Task: estimate the r2SCAN result for NbC (P-6m2) ([0001] axis strained uniaxially by -0.8%).
Answer: a-axis lattice constant 3.064 angstrom, cell parameter along the c axis 2.840 angstrom, mass per unit volume 7.545 g/cc, mean nearest-neighbor separation 2.268 angstrom, minimum first-shell distance around C 2.268 angstrom and distance from C to its farthest first-shell neighbor 2.268 angstrom
In the lab, unstrained NbC (fcc, Fm-3m) shows a density of 7.8 g/cm³ (pyrolytic deposit).

Q: What does PBEsol give for Co$_3$Fe$_2$Ge (P-3m1)?
A: The a-axis lattice constant is 3.971 angstrom, the cell parameter along the c axis is 4.902 angstrom, the mass per unit volume is 8.960 g/cc and the mean nearest-neighbor separation is 2.424 angstrom.

Task: estimate the r²SCAN+rVV10 result for trigonal Ge$_4$Sb$_2$Te$_7$.
Answer: a-axis lattice constant 4.234 angstrom, cell parameter along the c axis 72.68 angstrom, mass per unit volume 6.302 g/cc and mean nearest-neighbor separation 2.969 angstrom
Experimentally, it has a = 4.207, c = 72.79 Å (trigonal) and a density of 6.408 g/cm³ (trigonal, calculated from lattice parameters).

Task: estimate the r2SCAN result for Pb$_2$SiC (R3m) (at a pressure of 1.5 GPa).
Answer: a-axis lattice constant 3.366 angstrom, cell parameter along the c axis 51.96 angstrom, mass per unit volume 8.884 g/cc, mean nearest-neighbor separation 2.367 angstrom, minimum first-shell distance around Si 1.770 angstrom and distance from Si to its farthest first-shell neighbor 1.999 angstrom

Task: estimate the r2SCAN result for BeCuSe$_2$ (I-42d) ([110] axis strained uniaxially by +0.5%).
Answer: a-axis lattice constant 5.376 angstrom, cell parameter along the c axis 10.38 angstrom, mass per unit volume 5.107 g/cc, mean nearest-neighbor separation 2.267 angstrom, minimum first-shell distance around Cu 2.372 angstrom and distance from Cu to its farthest first-shell neighbor 2.374 angstrom

Q: What does r2SCAN give for Al$_5$FeHf (P4/mmm) (biaxially strained by -2.4% in the (110) plane)?
A: The a-axis lattice constant is 4.070 angstrom, the cell parameter along the c axis is 6.490 angstrom, the mass per unit volume is 5.707 g/cc, the mean nearest-neighbor separation is 2.513 angstrom, the minimum first-shell distance around Al is 2.392 angstrom and the distance from Al to its farthest first-shell neighbor is 2.938 angstrom.

Task: estimate the r2SCAN result for Pd$_2$Ir$_7$La$_3$ (R-3m).
Answer: a-axis lattice constant 5.361 angstrom, cell parameter along the c axis 26.78 angstrom, mass per unit volume 14.76 g/cc and mean nearest-neighbor separation 2.783 angstrom

Q: What does r2SCAN give for Cr$_{10}$W (C2/m) (biaxially strained by -0.5% in the (010) plane)?
A: The a-axis lattice constant is 9.006 angstrom, the unit-cell edge length b is 2.879 angstrom, the cell parameter along the c axis is 10.30 angstrom, the mass per unit volume is 9.073 g/cc, the mean nearest-neighbor separation is 2.447 angstrom and the minimum first-shell distance around W is 2.519 angstrom.

Task: estimate the r2SCAN result for Cu$_2$NiTi (P2$_1$/m) (biaxially strained by +0.5% in the (001) plane).
Answer: a-axis lattice constant 5.126 angstrom, unit-cell edge length b 3.788 angstrom, cell parameter along the c axis 5.518 angstrom, mass per unit volume 7.796 g/cc, mean nearest-neighbor separation 2.465 angstrom and minimum first-shell distance around Ni 2.411 angstrom

Q: What does r2SCAN give for SrCuSeF (P4/nmm) (+1.5% biaxial strain in the (001) plane)?
A: The a-axis lattice constant is 4.115 angstrom, the cell parameter along the c axis is 8.699 angstrom, the mass per unit volume is 5.617 g/cc, the mean nearest-neighbor separation is 2.505 angstrom, the minimum first-shell distance around Cu is 2.522 angstrom and the distance from Cu to its farthest first-shell neighbor is 2.522 angstrom.
Measurements on unstrained SrCuSeF (P4/nmm) find a = 4.063, c = 8.842 Å (diffraction).

Task: estimate the PBEsol result for CoFe$_3$Nb$_2$ (P6$_3$/mmc).
Answer: a-axis lattice constant 4.682 angstrom, cell parameter along the c axis 7.808 angstrom, mass per unit volume 9.238 g/cc, mean nearest-neighbor separation 2.466 angstrom, minimum first-shell distance around Co 2.386 angstrom and distance from Co to its farthest first-shell neighbor 2.386 angstrom

Q: What does HSE06+D3 give for C$_5$H$_{14}$ClN$_3$ (P2$_1$/c) (at a pressure of 8 GPa)?
A: The a-axis lattice constant is 6.475 angstrom, the unit-cell edge length b is 11.28 angstrom, the cell parameter along the c axis is 9.352 angstrom, the mass per unit volume is 1.668 g/cc, the mean nearest-neighbor separation is 1.148 angstrom and the minimum first-shell distance around Cl is 2.028 angstrom.
Measurements on C5H14ClN3 (P21/c) find a = 6.969 Å (120 K, X-ray diffraction, on the paper's own axes).